Compound, Symmetry, System, Functional, Remark, Result, experimental value
Cu3AsS4, I-42m, +3% uniaxial strain along [100], r²SCAN, -, cell length c 10.36 Å; crystal density 4.478 g/cm3; average nearest-neighbor distance 2.273 Å; d_min(Cu–first shell) 2.273 Å; d_max from Cu to its first coordination shell 2.310 Å; average strain perpendicular to the loading direction -1.108 %, "unstrained Cu3AsS4 (I-42m): a = 5.29, c = 10.438 Å (single crystal, single-crystal X-ray diffraction); unstrained Cu3AsS4 (luzonite, I-42m): density 4.478 g/cm³ (299 K, X-ray diffraction)"
BiMgSbF8, "Cm, no. 8", -, r2SCAN+D3(BJ), doubtful, cell length c 4.842 Å, -
CuF3 (copper trifluoride), "P6322, no. 182", under biaxial strain of -3% in the (10-10) plane, r²SCAN, -, cell length c 4.320 Å; crystal density 4.861 g/cm3; average nearest-neighbor distance 1.857 Å; d_min(F–first shell) 1.850 Å; d_max from F to its first coordination shell 1.885 Å; strain perpendicular to the (10-10) plane 3.104 %, -
WNb4, "I4/m, no. 87", under biaxial strain of +1.5% in the (001) plane, PBEsol, -, cell length c 3.275 Å; crystal density 10.69 g/cm3; average nearest-neighbor distance 2.772 Å; d_min(Nb–first shell) 2.762 Å; d_max from Nb to its first coordination shell 3.320 Å; strain perpendicular to the (001) plane -1.857 %, -
BiNd2O2, "I4/mmm, no. 139", -, PBEsol, doubtful, cell length c 13.64 Å, c = 13.67 Å (powder)
Zn3Hg2Mg2Te7, "R3m, no. 160", -, HSE06, doubtful: two programs disagree under PBEsol, cell length c 77.09 Å, -
ZrTl2Cl4I2, "C2/m, no. 12", -, r²SCAN, doubtful: two programs disagree under PBEsol, cell length c 7.404 Å, -
ilmenite-type ZnGeO3, R-3, -, PBEsol, doubtful, cell length c 13.85 Å, "a = 4.957, c = 13.86 Å (ilmenite type, high-pressure phase)"
CuAuCa2P2, "P-6m2, no. 187", under biaxial strain of -0.5% in the (10-10) plane, r²SCAN, -, cell length c 7.880 Å; crystal density 5.698 g/cm3; average nearest-neighbor distance 2.618 Å; d_min(P–first shell) 2.389 Å; d_max from P to its first coordination shell 2.403 Å; strain perpendicular to the (10-10) plane 0.321 %, -
Zn2RhBa, "R3m, no. 160", -, r²SCAN, doubtful: two programs disagree under PBEsol, cell length c 16.95 Å, -
Cu2InGaSe4, I-4, -1% uniaxial strain along [110], r²SCAN, -, cell length c 11.47 Å; crystal density 5.644 g/cm3; average nearest-neighbor distance 2.437 Å; d_min(Ga–first shell) 2.436 Å; d_max from Ga to its first coordination shell 2.440 Å; average strain perpendicular to the loading direction 0.305 %, -
BaSr4N2O2, C2/m, -, r²SCAN, doubtful: two programs disagree under PBEsol, cell length c 8.269 Å, -
Zn3CdTe4, "R3m, no. 160", uniaxial strain ∥ [11-20]: +3%, PBEsol, -, cell length c 42.67 Å; crystal density 5.716 g/cm3; average nearest-neighbor distance 2.648 Å; d_min(Zn–first shell) 2.623 Å; d_max from Zn to its first coordination shell 2.676 Å; average strain perpendicular to the loading direction -0.894 %, -
Al4P3As, "P-4m2, no. 115", uniaxial strain ∥ [100]: +0.8%, r²SCAN, -, cell length c 11.00 Å; crystal density 2.708 g/cm3; average nearest-neighbor distance 2.386 Å; d_min(Al–first shell) 2.377 Å; d_max from Al to its first coordination shell 2.439 Å; average strain perpendicular to the loading direction -0.199 %, -
TlKI2, "R3m, no. 160", uniaxial strain ∥ [11-20]: +1.5%, r²SCAN, -, cell length c 25.96 Å; crystal density 4.602 g/cm3; average nearest-neighbor distance 3.540 Å; d_min(Tl–first shell) 3.528 Å; d_max from Tl to its first coordination shell 3.548 Å; average strain perpendicular to the loading direction -0.521 %, -
BeGeN2, "I-42d, no. 122", under biaxial strain of -0.8% in the (100) plane, r²SCAN, -, cell length c 8.372 Å; crystal density 4.981 g/cm3; average nearest-neighbor distance 1.789 Å; d_min(Be–first shell) 1.766 Å; d_max from Be to its first coordination shell 1.768 Å; strain perpendicular to the (100) plane 0.661 %, -
PtAgNaF6, "P312, no. 149", -, HSE06, doubtful: two programs disagree under PBEsol, cell length c 4.736 Å, -
BiFrBr6, "R-3, no. 148", under biaxial strain of +0.75% in the (11-20) plane, HSE06, -, cell length c 9.675 Å; crystal density 4.623 g/cm3; average nearest-neighbor distance 2.821 Å; d_min(Bi–first shell) 2.663 Å; d_max from Bi to its first coordination shell 2.666 Å, -
α-V2O5, Pmmn, +1% biaxial strain in the (001) plane, r²SCAN, doubtful: two programs disagree under PBEsol, cell length c 4.280 Å; d_min(O–first shell) 1.574 Å, "V2O5 (Pmmn): a = 11.51, c = 4.37 Å (single crystal, on the paper's own axes)"
H2AsPZrO6, "P3, no. 143", -, r2SCAN+D3(BJ), doubtful, cell length c 5.574 Å, -
AlIn3P4, "I-42m, no. 121", under biaxial strain of -1.6% in the (100) plane, r²SCAN, -, cell length c 11.39 Å; crystal density 4.299 g/cm3; average nearest-neighbor distance 2.433 Å; d_min(In–first shell) 2.535 Å; d_max from In to its first coordination shell 2.553 Å; strain perpendicular to the (100) plane 1.673 %, -
K2NiF4-type Ca2SiO4, I4/mmm, +1% biaxial strain in the (100) plane, HSE06, -, cell length c 11.77 Å; crystal density 3.805 g/cm3; average nearest-neighbor distance 1.955 Å; d_min(O–first shell) 1.772 Å; d_max from O to its first coordination shell 1.813 Å; strain perpendicular to the (100) plane -0.695 %, "unstrained Ca2SiO4 (orthorhombic): density 2.97 g/cm³ (second of two orthorhombic forms listed); unstrained Ca2SiO4 (α_HP, I4/mmm): a = 3.564, c = 11.66 Å"
Ruddlesden-Popper dibarium stannate, "I4/mmm, no. 139", uniaxial strain ∥ [100]: +3%, r²SCAN, -, cell length c 13.20 Å; crystal density 6.482 g/cm3; average nearest-neighbor distance 2.233 Å; d_min(Sn–first shell) 2.059 Å; d_max from Sn to its first coordination shell 2.143 Å; average strain perpendicular to the loading direction -0.668 %, "Ba2SnO4 (I4/mmm): density 6.4 g/cm³ (nanostructure, experimental, nanocrystalline powder, hydrostatic in toluene); unstrained Ba2SnO4 (K2MgF4 type, I4/mmm): a = 4.14, c = 13.295 Å"
Rb2SeCl4I2, "I4/mmm, no. 139", -, r²SCAN, doubtful: two programs disagree under PBEsol, cell length c 10.25 Å, -